Simulation summary

ordered Hf0.75Zr0.25O2 (space group P2/m, #10) was studied in GGA-PBEsol, where its heat of formation equals -3.49 eV per atom.
Within r²SCAN, La3Y3MgIn2Al3 (space group Imm2) is found to have a density of 5.181 g/cm3, a mean distance to the closest neighbouring atom of 3.249 Å, a length of lattice vector a of 5.360 Å, a lattice parameter b of 16.10 Å, a cell length c of 7.565 Å and a mean In–neighbor distance (8 nearest neighbors) of 3.274 Å.
Within PET-MAD-S 1.6+D3(BJ) (machine-learned potential), Bi2CaSrF10 (space group C2, #5) is found to have a maximum phonon frequency at Γ (simulation cell) of 430.4 cm⁻¹.
Ga2HgS2Se2 (space group C2, #5) (at 1 GPa) was studied in GGA-PBEsol, where its computed minimum direct energy gap equals 1.190 eV.
Within HSE, In3Nb2HfTi6 (space group Cmmm, #65) (-2.4% biaxial strain in the (001) plane) is found to have a D(E) averaged from about 0.4 eV below to about 0.4 eV above EF of 0.741 states/eV per atom, a strain energy per atom of 10.97 meV/atom and an average of the two in-plane principal stresses (tension taken as positive) of -3.825 GPa.
Within GW (G₀W₀@r2SCAN), ZnCa2BaO4 (space group Cmmm, #65) is found to have a computed bandgap of 3.92 eV.
Within r²SCAN, AlK3P2 (space group Ibam, #72) (remark: doubtful) is found to have a static dielectric constant ε0 of 10.1.
Within GGA-PBEsol, ZnCd4STe4 (space group R3m, #160) (-1% biaxial strain in the (11-20) plane) is found to have an atomic volume of 30.6 Å³/atom.
Within DD-r2SCANH, β-Si3N4 (+2% uniaxial strain along [0001], other dimensions held) is found to have a computed minimum direct energy gap of 6.892 eV. Experimentally, unstrained Si3N4 (Fd-3m) has a band gap of 4.85 eV (powder, soft X-ray emission and absorption).
FrK3Cl4 (space group Cmmm) was studied in rev-vdW-DF2, where its atomic volume equals 34.2 Å³/atom.
Within SevenNet-l3i5+D3(BJ) (machine-learned potential), Sr2CsO6I (space group R-3, #148) is found to have an atomic volume of 17.8 Å³/atom.
ZnCN2 (space group I-42d, #122) was studied in GGA-PBEsol, where its lowest optical phonon frequency at Γ (imaginary shown as negative) equals 56.10 cm⁻¹, its direction-averaged optical dielectric constant equals 3.704, its mean long-wavelength refractive index equals 1.925 and its birefringence (ne − no) equals 0.482.
Pb2AuNi (space group P-3m1, #164) (-1.2% biaxial strain in the (10-10) plane) was studied in GGA-PBEsol, where its atomic volume equals 21.1 Å³/atom.
Within GGA-PBEsol, V2YLaO8 (space group I-4, #82) (-1% biaxial strain in the (100) plane) is found to have a static dielectric constant ε0 of 17.6.
AlPd2Mg (space group Fm-3m, #225) was studied in r2SCAN-L, where its D(E) averaged from about 0.2 eV below to about 0.2 eV above EF equals 0.379 states/eV per atom.
Within HSE, Al2NP (space group R3m, #160) (at 10 GPa) is found to have an atomic volume of 13.9 Å³/atom.